Calculated properties

| crystal | symmetry | method | result | experiment |
|---|---|---|---|---|
| MnAg3 | Pm-3m, No. 221 | r²SCAN | ΔEf 0.06 eV per atom | - |
| LiNiPdSb | P4/nmm, No. 129 | PBEsol | ΔEf -0.47 eV per atom | - |
| SrTiPd2Bi2 | R3m | r²SCAN | average volume per atom 24.9 Å^3/atom | - |
| 4H-silver | - | r²SCAN | average volume per atom 17.3 Å^3/atom | volume = 18.04 Å³/atom (diffraction) |